First-principles data

According to DFT-PBE, ZnCuSe2(11-20) surface [R3m, no. 160] (7.9 Å film) has a work function of 5.56 eV.
According to DFT-r2SCAN, a slab model of the (111) surface of diberyllium boride (about 11 Å thick) has a work function of 4.50 eV.
According to BLYP, TiWSi2(010) surface [P-6m2, no. 187] (7.4 Å film) has a work function of 3.63 eV.
According to DFT (LDA), substitutional Mg on the Sb site (Mg_Sb) in a sheet of GeBiSbSe4 (1 in 4) has a work function of 5.43 eV.
At the HSEsol level, a nanosheet of Fe2AsI [P4mm, no. 99] (1 layer) (remark: doubtful: this k-mesh is coarse for a metal) shows a work function of 5.36 eV.
As measured, Fe (α, Im-3m) has a work function of 4.5 eV (polycrystal, Richardson value with fitted prefactor, thermionic emission). At the PW91 level, the (11-20) surface of hcp Fe [P63/mmc] (6.1 Å film) (remark: doubtful) shows a work function of 4.50 eV.
According to DFT-r2SCAN, substitutional Nb on the Hf site (Nb_Hf) (next to 2 S, 2 Se and 2 Te) in a sheet of Hf2SSe2Te (25% Nb) (remark: doubtful) has a work function of 4.94 eV.
According to DFT-PBE, the (001) surface of B20 CoGe [P213] (4.6 Å film) has a work function of 4.54 eV.
According to DFT-PBEsol, ZnCuPt2(110) surface [Fm-3m, no. 225] (6.4 Å film) has a work function of 5.23 eV.
According to DFT-PBEsol, TaTiSi2(11-20) surface [P-6m2, no. 187] (7.3 Å film) has a work function of 3.60 eV.
According to DFT-PBEsol, the (100) surface of TaWMo [Fmm2] (6.4 Å film) has a work function of 4.12 eV.
At the revPBE level, a slab model of the (001) surface of zirconium carbide (about 9 Å thick, with Hf for the outermost Zr) shows a work function of 3.70 eV.
According to optB86b-vdW, titanium aluminide(001) surface [C2/m, no. 12] (17.3 Å film) has a work function of 3.95 eV.
At the DFT-PBEsol level, ordered W0.4Mo0.6(010) surface [Fmmm, no. 69] (4.4 Å film) shows a work function of 4.59 eV.
At the DFT-PBEsol level, a slab model of the (100) surface of vanadium dioxide (about 11 Å thick) shows a work function of 5.75 eV.
At the optB88-vdW level, CsCl-type AlPd(110) surface (12.9 Å film) shows a work function of 4.71 eV.
At the DFT-PBE level, the (001) surface of ZrTi2N3 [Immm] (9.3 Å film) shows a work function of 3.36 eV.
According to DFT-PBEsol, the (100) surface of Ag3Sn [Pmmn] (4.8 Å film) has a work function of 4.44 eV.
According to DFT-r2SCAN, GaMoAs(100) surface [I4mm, no. 107] (8.2 Å film) has a work function of 4.53 eV.
At the DFT-PBEsol level, TaTiC2(11-20) surface [R-3m, no. 166] (4.6 Å film) shows a work function of 4.05 eV.
At the DFT-PBE level, ordered Hf0.5Ti0.5Si(010) surface [P21/m, no. 11] (7.3 Å film) shows a work function of 3.77 eV.
At the DFT-PBE level, PdPtGe2(010) surface [Pmn21, no. 31] (11.4 Å film) shows a work function of 4.58 eV.
As measured, TaSe2 (P63/mmc) has a work function of 5.5 eV (film, 4 layers, in-situ ultraviolet photoemission). At the optB88-vdW level, a nanosheet of tantalum diselenide [P63/mmc, no. 194] (4 layers) shows a work function of 5.57 eV.
According to DFT-PBE, AuPtTi2(110) surface [P4/mmm, no. 123] (8.0 Å film) has a work function of 4.11 eV.